First-principles data

SnO (space group No. 31), isolated sheet, 2-layer-thick film by HSE06@PBE => calculated band-gap energy 2.90 eV [measured: SnO (P4/nmm): optical gap = 4.2 eV (nanostructure, 1 layer, electron energy-loss onset)]
ordered Ga0.4In0.6As (11-20) surface (space group No. 160), thickness t = 8.4 Å by HSE06+D4 => calculated band-gap energy 1.62 eV
fluorite CdF2 by LAK => calculated band-gap energy 3.59 eV [measured: band gap = 8.0 eV (cubic fluorite)]
In2NP (110) surface (space group No. 26), thickness t = 6.6 Å by r2SCAN+D4 => calculated band-gap energy 1.28 eV
TiZrBa2O6 (space group No. 225) by HSE06+D3(BJ) => calculated band-gap energy 3.89 eV [measured: TiZrBa2O6 (alloy, Pm-3m): band gap = 3.3 eV (diffuse reflectance)]
HfSnSi2O8 (space group Fmm2) by HSE06@PBE => calculated band-gap energy 5.31 eV
PbS, film, in (001) orientation,, ca. 15 Å thick, outermost lead exchanged for zinc by PBEsol+U => calculated band-gap energy 0.00 eV
ordered Sn0.5Si0.5O2 (010) surface (space group No. 65), thickness t = 6.4 Å by LAK => calculated band-gap energy 2.32 eV
rhombohedral Sb2Te3 (space group No. 166), isolated sheet, 2-layer-thick film by r2SCAN+D3(BJ) => calculated band-gap energy 0.62 eV [measured: bulk Sb2Te3 (rhombohedral, R-3m): band gap = 0.3 eV]
Si2CGe (11-20) surface (space group No. 156), thickness t = 6.9 Å by PBE+D3(BJ) (remark: doubtful: the gap is so narrow that the bands may be crossed or inverted) => calculated band-gap energy 0.11 eV
BiPtHf (110) surface (space group No. 107), thickness t = 4.8 Å by DFT (r2SCAN) => calculated band-gap energy 0.00 eV
ordered InTe0.5Se0.5 (space group No. 8), isolated sheet, 1 monolayer by HSE06@PBE => calculated band-gap energy 2.11 eV
Mo3Ta2HfC6 (space group No. 6) by LDA (VWN) => calculated band-gap energy 0.00 eV
GeBiSbTe4 (space group R3m), sheet, 1 layer by DFT (LDA) => calculated band-gap energy 0.24 eV [measured: bulk GeBiSbTe4 (trigonal, R-3m): band gap = 0.2 eV]
SnPbSSe (11-20) surface (space group No. 160), thickness t = 6.4 Å by PBE0@PBE => calculated band-gap energy 1.45 eV
ordered Ga0.5Al0.5N (space group No. 156) by DFT (LDA) => calculated band-gap energy 2.69 eV
AlBiO3 (100) surface (space group No. 12), thickness t = 11.8 Å by HSE06@PBE => calculated band-gap energy 3.66 eV
MoO3-II (space group No. 11), isolated sheet, 2-layer-thick film by HSEsol => calculated band-gap energy 2.90 eV [measured: bulk MoO3 (orthorhombic alpha-MoO3, Pnma): band gap = 3.2 eV]
Zr2CN (space group No. 164) by DFT (PBE) => calculated band-gap energy 0.00 eV
Mn2As, film, in (100) orientation,, ca. 7 Å thick, outermost manganese exchanged for copper by DFT (PBEsol) => calculated band-gap energy 0.00 eV
β-Si3N4 (0001) surface, thickness t = 5.8 Å by DFT (PBEsol) => calculated band-gap energy 2.33 eV [measured: bulk Si3N4 (amorphous): band gap = 5.0 eV (approximate value)]
NiIrGe (space group P4/nmm), (001) surface, 6.1 Å film by DFT (PBE) => calculated band-gap energy 0.00 eV
β-Ge3N4 (0001) surface, thickness t = 7.7 Å by PBE0@PBE => calculated band-gap energy 2.81 eV
1T-PtSe2 (space group No. 164), isolated sheet, 5-layer-thick film by optB88-vdW => calculated band-gap energy 0.00 eV [measured: PtSe2 (1T bilayer, P-3m1): band gap = 0.62 eV (few layers, film, 2 layers, scanning tunneling spectroscopy)]